{"formula": "Pt5Cu4 (100)", "sg": "I4/mmm, No. 139", "case": "4.0 Å thick film", "xc": "r2SCAN+SOC", "calculated energy band gap [eV]": 0.00}
{"formula": "α-BaCu2Se2 (001)", "case": "16.0 Å thick film", "xc": "HSE", "calculated minimum direct band gap [eV]": 1.607, "experiment": "bulk BaCu2Se2 (Pnma): band gap 1.63 eV (diffuse reflectance)"}
{"formula": "TlInSb4", "sg": "P6/mmm", "case": "neutral Sb-on-Tl antisite, 36-atom cell, from the pure elements", "xc": "PET-OMat-S (machine-learned potential)", "formation energy [eV]": 0.81}
{"formula": "RuAl6Si2 (10-10)", "sg": "P-62m, No. 189", "case": "5.8 Å thick film", "xc": "MS1", "mean density of states in a window of roughly ±0.2 eV centred on EF [states/eV per atom]": 0.300}
{"formula": "Ca3PdAl3Ge2", "sg": "P-62m, No. 189", "xc": "HSE", "elastic stiffness coefficient c33 [GPa]": 127.7, "elastic stiffness coefficient c44 [GPa]": 67.90, "Hill-averaged Poisson ratio": 0.212, "isotropic aggregate VP [km/s]": 5.765, "speed of sound (shear waves, polycrystal) [km/s]": 3.483, "θD^el [K]": 419.0}
{"formula": "FePtCu2", "sg": "P4mm, No. 99", "xc": "r²SCAN", "remark": "doubtful: it includes the strain energy of another functional's geometry", "ΔEf [eV/atom]": -0.07}
{"formula": "TbNi2P2 (100)", "sg": "I4/mmm, No. 139", "case": "7.7 Å thick film", "xc": "HSE", "remark": "doubtful: it includes the strain energy of another functional's geometry", "surface energy γ [J/m2]": 1.65}
{"formula": "monoclinic TbHO2 (010)", "case": "3.6 Å thick film", "xc": "HSE", "ionization potential (IP) [eV]": 4.96}